- K3GaI6 (space group Cmc21), temperature: 300: Boltzmann equation in r2SCAN average frequency-normalised phonon linewidth at room temperature (Boltzmann transport, r2SCAN) 18.56 %
- α-PbO2-type germania: DFT-PBEsol bulk elastic modulus 240 GPa; vs experimental value: bulk modulus = 256 GPa (powder, diamond-anvil X-ray diffraction)
- tetragonal HgMgSi2As4 (space group #82): r2SCAN's bands fitted to HSE06's (with spin-orbit coupling) HSE06 band gap of the underlying bands, including spin–orbit coupling 1.46 eV
- hexagonal Al9InNi6Tb2 (space group #191): DFT-r2SCAN (remark: 4f levels left out) calculated band gap Eg 0.00 eV